Computed values

[HSE06] WCu3Al4 (Cmmm, No. 65): mean density of states in a window of roughly ±0.2 eV centred on E_F = 0.267 states/eV per atom
[PBEsol] Li2GeSe3 (Imm2, No. 44): softest optical mode frequency at q = 0 (negative if unstable) = 38.97 cm⁻¹
[r2SCAN] LaRu2SiAs (I4mm, No. 107): e-ph resistivity at 300 K (I ∥ ab) = 39.93 uOhm cm, c-axis ρ_e-ph at 300 K = 14.25 uOhm cm, EPC constant λ = 0.338, electronic mean free path ℓ at 300 K = 7.307 nm
[LDA] Al3BN4 (R3m): theoretical band gap E_g = 3.0 eV
[TASK] RbPN2 (Fd-3m, No. 227) (remark: doubtful): m_e* = 0.43 m0
[PBEsol] InAlS2 (Cc): m_e* = 0.31 m0
[PBEsol] CaMg3Te4 (P-43m, No. 215): m_e* = 0.19 m0
[HSE03] ZrAgGa (Amm2): volume per atom = 18 Å3/atom
[N12] Ba2ScSbO6 (Fm-3m), +1.5% biaxial strain in the (001) plane: E_strain = 5.414 meV atom⁻¹, mean in-plane normal stress in the tension-positive convention = 4.304 GPa
[r2SCAN+D3(BJ)] scheelite lutetium niobate: theoretical band gap E_g = 4.2 eV
[r2SCAN] Ba2Zn4Bi3P (C222, No. 21): mean bond length at the P site for 4-fold coordination = 2.622 Å
[SCAN+rVV10] VIr3 (Pm-3m, No. 221): volume per atom = 13 Å3/atom; vs experiment: volume = 13.85 Å³/atom (diffraction)
[LDA] PdAlSb (F-43m, No. 216): theoretical band gap E_g = 0.0 eV
[r2SCAN] Cd2V2O7 (cadmium pyrovanadate) (C2/m, No. 12): volume per atom = 14 Å3/atom; vs experiment: Cd2V2O7 (P-1): volume = 12.79 Å³/atom (296 K, diffraction)
[vdW-DF2] NiAuAl2 (R3m, No. 160): mean density of states in a window of roughly ±0.2 eV centred on E_F = 0.531 states/eV per atom, avg. Fermi velocity v_F = 5.414 10⁵ m/s
[r2SCAN+SOC] BeZn2CdTe4 (P-42m, No. 111): m_e* = 0.16 m0
[r2SCAN] hexagonal perovskite barium nickelate, +3% biaxial strain in the (0001) plane: volume per atom = 14 Å3/atom; vs experiment: unstrained BaNiO3 (P63/mmc): volume = 13.20 Å³/atom (diffraction)
[PBEsol] BaLa2Au (P4mm, No. 99): bulk resistivity × MFP, directional mean = 14.81 10⁻¹⁶ Ω m², resistivity–mean free path product in the basal plane = 13.88 10⁻¹⁶ Ω m², ρλ figure of merit for c-axis transport = 17.11 10⁻¹⁶ Ω m², Voigt-Reuss-Hill Poisson ratio ν_VRH = 0.264, polycrystalline longitudinal sound velocity = 2.516 km/s, transverse sound velocity v_t of the polycrystalline aggregate = 1.425 km/s
[r2SCAN] Nb5Mo3 (P4/mmm): mean density of states in a window of roughly ±0.2 eV centred on E_F = 0.766 states/eV per atom
[LDA] ScFe2In (Fm-3m, No. 225) (remark: doubtful): formation energy from the elements = 0.0 eV atom⁻¹
[LDA] Ta2WNi (P4/mmm, No. 123): formation energy from the elements = -0.1 eV atom⁻¹
[HSE06] Cd5SSeTe3 (R3m), -0.8% uniaxial strain along [0001]: ⟨ε_⊥⟩ = 0.235 %
[HSE06] KIn4I5 (I4/m): theoretical band gap E_g = 2.2 eV
[HSE06] Cd5ZnSeS3Te2 (Cm, No. 8), -1% biaxial strain in the (010) plane: volume per atom = 28 Å3/atom
[PBEsol] LaAlSeS (Pm, No. 6): hole effective mass (harmonic mean over directions) = 0.880 m0, G_H = 40.64 GPa, modulus of elasticity (Hill average) = 99.93 GPa, highest phonon frequency at q = 0 for the cell used in the calculation = 366.6 cm⁻¹, Voigt-Reuss-Hill Poisson ratio ν_VRH = 0.230, polycrystalline longitudinal sound velocity = 4.721 km/s
[HSE06] MgPb3S4 (C2/m, No. 12): theoretical E_g^dir = 1.793 eV
[r2SCAN] AgLa2Y (P4/mmm, No. 123): mean density of states in a window of roughly ±0.2 eV centred on E_F = 1.172 states/eV per atom, G_H = 13.58 GPa, modulus of elasticity (Hill average) = 36.24 GPa, stiffness matrix element C11 = 73.52 GPa, stiffness matrix element C12 = 13.30 GPa, stiffness matrix element C13 = 25.78 GPa
[SevenNet-l3i5 (machine-learned potential)] Ag2HgSnSe4 (I-42m, No. 121): stiffness matrix element C44 = 15.46 GPa, Voigt-Reuss-Hill Poisson ratio ν_VRH = 0.377, polycrystalline longitudinal sound velocity = 3.089 km/s, transverse sound velocity v_t of the polycrystalline aggregate = 1.373 km/s, Debye temperature from elastic constants = 149.6 K
[r2SCAN] CaLaPt4 (Immm, No. 71): softest optical mode frequency at q = 0 (negative if unstable) = 32.94 cm⁻¹
[HSE03+SOC] Ag2PtCuAl2 (C2, No. 5): theoretical band gap E_g = 0.0 eV
[HSE06] MgAl3 (I4/mmm, No. 139), on the lattice of VAl3: softest optical mode frequency at q = 0 (negative if unstable) = 232.6 cm⁻¹
[LDA] Zr3In (P63/mmc, No. 194): mean density of states in a window of roughly ±0.2 eV centred on E_F = 0.947 states/eV per atom